InGa3Al2N6 in No. 8, uniaxial [010] strain of -1% by RPBE -> computed direct band gap 1.919 eV
β-NaS by PBEsol -> heat of formation -0.84 eV/atom; vs experiment: formation enthalpy = -398 kJ/mol for Na2S2 (powder, 298.15 K, experimental value quoted from the National Bureau of Standards tables)
Mg4ZrN4 in P-43m by PBEsol (remark: without LO-TO splitting) -> top zone-centre optical mode 661 cm^-1
Eu4Rh7As6 in No. 229 by PBE+U -> heat of formation -0.73 eV/atom
GeS, two-dimensional (2D) nanosheet by MS2 -> computed E_gap 1.93 eV
WMo2N3 in No. 36 by r²SCAN -> lattice constant a 2.844 angstrom, lattice parameter b 14.81 angstrom, c-axis lattice parameter 5.720 angstrom, density 11.51 g/cm^3, mean nearest-neighbour (NN) spacing 2.166 angstrom, smallest first-neighbour distance of molybdenum 2.172 angstrom
fluorite-type PtAl2 by RPBE -> electronic density of states near the Fermi level (within about 0.2 eV) 0.402 states/eV per atom, mean Fermi speed 9.857 10⁵ m/s
NbN in No. 225 by LDA (remark: doubtful: it includes the strain energy of another functional's geometry) -> energy relative to the P63/mmc phase 152.1 meV atom⁻¹